Simulation summary

crystal & space group & case & method & remark & result & experiment \\
\hline
orthorhombic ordered Sn0.25Ge0.25Si0.5O2 & Cmmm & neutral oxygen-site vacancy (next to 1 O, 2 Si and 1 Sn), 24-atom supercell & DFT-PBEsol & - & calculated widest gap near the Fermi level 2.470 eV; calculated gap between filled and empty levels 2.470 eV & - \\
rhombohedral TiHfCN(11-20) slab & R3m & t_film = 6.3 Å & DFT-PBEsol & doubtful & density of states within about 0.2 eV of the Fermi level 0.421 states/eV per atom & - \\
monoclinic ordered Hf0.5Ti0.5O2(100) slab & C2/m & t_film = 15.0 Å & DFT-PBEsol & - & mean distance to the nearest neighbour 1.962 Å; distance between the film's outermost nuclei 13.85 Å; shortest distance between two atoms 1.913 Å & - \\
trigonal CdHgZnS3 & P3m1 & silver replacing cadmium (site 2 of 2), with 16.7% silver & DFT-PBE & - & calculated widest gap near the Fermi level 0.378 eV; calculated gap between filled and empty levels 0.000 eV & - \\
KNi2Se2 & I4/mmm & neutral K vacancy, 25-atom cell & DFT-PBEsol & - & density of states within about 0.4 eV of the Fermi level 1.079 states/eV per atom & - \\
Ga2NAs & P3m1 & neutral N vacancy, 36-atom cell & DFT-PBE & - & mean outward shift of the defect site's first shell of neighbours -0.237 Å; largest shift of a host atom 1.618 Å & - \\
TaNbAsP & Imm2 & (010) surface, 6.9 Å film & DFT-PBEsol & doubtful: it includes the strain energy of another functional's geometry & surface energy 2.67 J/m² & - \\
tetragonal Ti2CN & P4/mmm & neutral carbon-site vacancy, 32-atom host supercell, chemical potentials taken from the elemental phases & MACE-MPA-0 (machine-learned potential) & - & defect formation energy 0.98 eV & - \\
hexagonal Mg2Co & P6_222 & - & DFT-PBEsol & - & density of states within about 0.4 eV of the Fermi level 0.640 states/eV per atom; spin polarisation near the Fermi level -30.61 %; largest spin moment on one atom 1.129 μB & - \\
trigonal ordered Cd0.5Zn0.5Se(11-20) slab & P3m1 & t_film = 4.2 Å & DFT-PBE & - & ionization potential 5.98 eV & - \\
tetragonal K3TaNb2O9 & P4mm & neutral oxygen-site vacancy (site 3 of 6), 30-atom supercell & DFT-PBE & doubtful: the moment doesn't fit the electron count, so bands are partly filled on this k-mesh & net spin moment of the cell 1.607 μB; largest spin moment on one atom 0.388 μB & - \\
γ-LiBO2(110) slab & - & t_film = 8.9 Å & HSE06@PBE & - & ionization potential 7.91 eV & - \\
w-BN & P63mc & - & HSE06@PBE & - & calculated band gap 6.62 eV & BN (hexagonal, P63/mmc): band gap 5.8 eV (direct) \\
L12 Au3Cu & - & - & EAM (force field) & - & volume 15.3 Å³ per atom & volume 15.76 Å³/atom (diffraction) \\
AsSbSTe2 & - & neutral antimony-site vacancy in a sheet, in-plane strain ε_xx = ε_yy = +1.6%, 35 atoms per cell, elemental reference states & PET-OMat-S (machine-learned potential) & - & defect formation energy 0.98 eV & - \\
GaAlNAs & R3m & (11-20) surface, 7.2 Å film & r2SCAN+rVV10 & doubtful: it includes the strain energy of another functional's geometry & surface energy 0.47 J/m² & - \\
K2NiF4-type Ba2SnO4(001) slab & - & t_film = 6.6 Å & PW91 & doubtful: it includes the strain energy of another functional's geometry & surface energy 0.40 J/m² & - \\
trigonal Se & P3_121 & sulfur on a lattice site, 1/27 substitution & PBE+D3(BJ) & - & substitution energy 0.01 eV & - \\
orthorhombic LuAgSe2(001) slab & P2_12_12_1 & t_film = 13.4 Å & HSE06@PBE & - & electron affinity 4.15 eV & - \\
SnPb2Si3Ge6 & Cm & - & PET-OMAD-S (machine-learned potential) & - & volume 25.5 Å³ per atom & - \\
rhombohedral ordered Sn0.5Ge0.5Se0.5Te0.5(11-20) slab & R3m & t_film = 8.3 Å & r2SCAN+rVV10 & doubtful: it includes the strain energy of another functional's geometry & surface energy 0.36 J/m² & - \\
InGa2Bi3 & P3m1 & neutral Li interstitial, 24-atom cell, from the pure elements & DFT-PBE & doubtful & defect formation energy -0.57 eV & - \\
Sc4C3N & Pm-3m & - & r2SCAN+D3(BJ) & - & bulk modulus 175 GPa & - \\
monoclinic ordered LiCl0.75Br0.25(010) slab & C2/m & t_film = 3.6 Å & DFT-PBE & - & calculated smallest direct gap 5.060 eV & - \\